First-principles data

When cubic La2CdTe4 (Fd-3m, No. 227) is calculated with HSE06, the calculated minimum direct energy gap is 0.71 eV.

When ThI3Br (P41) is calculated with HSE06, the calculated minimum direct energy gap is 2.94 eV.

When hexagonal CsZnP (P6_3/mmc, No. 194) is calculated with PBE, the calculated minimum direct energy gap is 0.72 eV.

When orthorhombic KNaTe (Pnma, No. 62) is calculated with r2SCAN+rVV10, the calculated minimum direct energy gap is 2.66 eV.

As measured, K0.5Bi0.5TiO3 (alloy, P4mm) has an optical gap of 3.01 eV (ceramic, direct, UV-visible). When orthorhombic KBiTi2O6 (Pmma, No. 51) is calculated with HSE06, the calculated minimum direct energy gap is 4.52 eV.

When orthorhombic NaMoO2(IO4) (P2_12_12, No. 18) is calculated with HSE06, the calculated minimum direct energy gap is 4.55 eV.

When tetragonal Li2BaF4 (I-42d, No. 122) is calculated with HSE06, the calculated minimum direct energy gap is 8.84 eV.

We ran PBE0 on orthorhombic LaZrF7 (Cmcm, No. 63) and found that its calculated minimum direct energy gap is 8.95 eV, its theoretical density is 3.38 g/cm^3 and its energy above the convex hull of competing phases is 56 meV/atom.

Experiment gives YAlO3 (Pnma) a density of 5.35 g/cm³ (orthorhombic, single crystal, undoped). When YAlO3 (Pnma) is calculated with HSE06, the calculated minimum direct energy gap is 7.46 eV, the theoretical density is 5.37 g/cm^3 and the energy above the convex hull of competing phases is 7 meV/atom.

When KYS2 (R-3m) is calculated with r2SCANh, the calculated minimum direct energy gap is 4.10 eV, the theoretical density is 3.09 g/cm^3 and the energy above the convex hull of competing phases is -212 meV/atom.

When orthorhombic strontium lutetium oxide (SrLu2O4) (Cmcm, No. 63) is calculated with HSE06, the calculated minimum direct energy gap is 4.81 eV.

We ran HSE06 on trigonal ZrSeS (P3m1, No. 156) and found that its calculated minimum direct energy gap is 2.05 eV.

We ran HSE06 on CaY2Se4 (Fd-3m) and found that its calculated minimum direct energy gap is 3.05 eV.

We ran r2SCAN+U on RbCuMnF6 (I-4m2) and found that its calculated minimum direct energy gap is 0.77 eV.

We ran HSE06 on monoclinic lutetium hydroxide (Lu(OH)3) (Pm, No. 6) and found that its calculated minimum direct energy gap is 6.05 eV.

We ran r2SCAN on Rb2KTaSe4 (Fddd) and found that its calculated minimum direct energy gap is 2.68 eV.

When trigonal SrZn2As2 (P-3m1, No. 164) is calculated with HSE06, the calculated minimum direct energy gap is 1.15 eV.

We ran HSE06 on tetragonal Rb2PdSe6 (P4_2/m, No. 84) and found that its calculated minimum direct energy gap is 1.62 eV.

When Y3Ag3Sn2Se8 (R-3m) is calculated with HSE06, the calculated minimum direct energy gap is 0.73 eV.

Experimentally, SrNb2V2O11 (Cm) has a band gap of 2.01 eV (powder, UV-vis diffuse reflectance). We ran HSE06 on monoclinic SrNb2V2O11 (Cm, No. 8) and found that its calculated minimum direct energy gap is 3.70 eV.

When Na2TlVSe4 (I-42m) is calculated with HSE06, the calculated minimum direct energy gap is 1.63 eV.

In experiments on WO3 (P21/c), the smallest direct gap is 3.5 eV (direct optical gap, photoelectrochemical). We ran HSE06 on WO3 (P212121) and found that its calculated minimum direct energy gap is 3.18 eV.

We ran HSE06 on monoclinic LiBe(CO3)F (Cc, No. 9) and found that its calculated minimum direct energy gap is 8.36 eV, its theoretical density is 2.05 g/cm^3 and its energy above the convex hull of competing phases is 42 meV/atom.

When monoclinic Li2CoGeO4 (Pc, No. 7) is calculated with r2SCAN+U, the calculated minimum direct energy gap is 3.16 eV.

We ran r2SCAN+U on rhombohedral SrLaFeO3 (R-3m, No. 166) and found that its calculated minimum direct energy gap is 1.21 eV.

When trigonal LiLuBeAs2 (P3m1, No. 156) is calculated with r2SCAN, the calculated minimum direct energy gap is 1.66 eV.

We ran r2SCAN+rVV10 on tetragonal CsK(OH)2·4H2O (P4mm, No. 99) and found that its calculated minimum direct energy gap is 5.30 eV.

When monoclinic YBiTe3 (P2_1/m, No. 11) is calculated with HSE06, the calculated minimum direct energy gap is 0.45 eV.

When triclinic FeZrF6 (P-1, No. 2) is calculated with r2SCAN+U, the calculated minimum direct energy gap is 3.24 eV.

In the lab, Ag5SbS4 (Cmc21) shows a band gap of 1.6 eV (stephanite). When stephanite (Ag5SbS4) is calculated with r2SCAN, the calculated minimum direct energy gap is 1.01 eV.

We ran r2SCAN+U on rhombohedral Mg2FeRuO6 (R3, No. 146) and found that its calculated minimum direct energy gap is 1.48 eV.

When LT-TiPtGe is calculated with HSE06, the calculated minimum direct energy gap is 2.55 eV.